DFT results

When alpha-tetrafluoromethane (at 0.5 gigapascals) is calculated with rVV10, the electron effective mass m* is 0.66 m_0.

When Co5Cu2Ti7 in P4/mmm is calculated with DFT-PBEsol, the E_form is -0.31 eV/atom.

We ran PBEsol+D3(BJ) on silicon diselenide in C2221 and found that its E_form is -0.22 eV/atom. In the lab, SiSe2 (Ibam) shows a formation enthalpy of -180 kJ/mol, or -0.61 eV/atom (298 K, thermochemical tables).

When modified spinel magnesium orthosilicate (at 20 gigapascals) is calculated with DFT-r2SCAN, the photon energy at which the absorption coefficient reaches 10 μm⁻¹ is 7.978 eV, the R(589 nm) is 6.280 %, the index of refraction n for 589 nm light is 1.669, the Im(ñ) at 589 nm is 0.000, the index of refraction n for 193 nm light is 1.854 and the Im(ñ) at 193 nm is 0.014. When Mg2SiO4 (β, Imma) at ambient pressure is measured, the refractive index is 1.702 (polycrystal, at 589 nm, mean index, very fine-grained pseudo-isotropic sample).

When GeHf2O8Si in P-4m2 (under biaxial strain of +1.5% in the (001) plane) is calculated with DFT (LDA), the electron effective mass m* is 0.61 m_0.

We ran DFT-r2SCAN on MnO8Ta3 in Cm (in the unit cell of V3MnO8) and found that its DOS near EF (about ±0.4 eV) is 0.142 states/eV per atom, its spin polarisation near the Fermi level is -63.39 % and its largest local spin magnetic moment μ_spin is 3.694 Bohr magnetons.

We ran DFT-PBEsol on PtRuSc2 in Fm-3m and found that its elastic stiffness c44 is 70.16 GPa, its Poisson's ratio (Voigt–Reuss–Hill average) is 0.330, its aggregate compressional wave velocity VP is 4.992 km s⁻¹, its polycrystalline transverse sound velocity is 2.514 km s⁻¹ and its Debye temperature ΘD from the average sound velocity is 330.1 K.

We ran DFT-r2SCAN on CuGe6Y2 in Amm2 ([010] axis strained uniaxially by +1%) and found that its DOS near EF (about ±0.2 eV) is 0.221 states/eV per atom, its E_strain is 0.763 meV/atom and its uniaxial stress (+ tensile, − compressive) is 1.351 GPa.

When Cs2YScS4 in P-3m1 is calculated with SevenNet-l3i5 (machine-learned potential), the Voigt–Reuss–Hill shear modulus is 23.18 GPa, the E_VRH is 58.85 GPa, the elastic stiffness c11 is 73.80 GPa, the elastic stiffness c12 is 26.71 GPa, the elastic stiffness c13 is 24.56 GPa and the elastic stiffness c33 is 83.50 GPa.

When Al5Cu4Ni in P3m1 is calculated with DFT-PBEsol, the V/N is 13.2 Å³ per atom.

When As3BiGa4 in P-43m is calculated with mBEEF, the V/N is 25.3 Å³ per atom.

We ran DFT-HSE06 on B4CoFe2La2Pt in C222 ([001] axis strained uniaxially by +1.5%) and found that its computed band-gap energy is 0.00 eV.

When MoNb2O8 in Cmm2 is calculated with DFT-PBEsol, the Im(ñ) at 193 nm is 0.955.

When PbSe8Si5 in C2/m is calculated with DFT-HSE06 (remark: doubtful: it includes the strain energy of another functional's geometry), the E_form is -0.13 eV/atom.

When S6SeTeZn8 in Pm is calculated with DFT-HSE06, the computed band-gap energy is 1.74 eV.

When Fe7LaO12 in Im-3 is calculated with DFT-r2SCAN, the net magnetic moment μ is 1.22 Bohr magnetons per atom.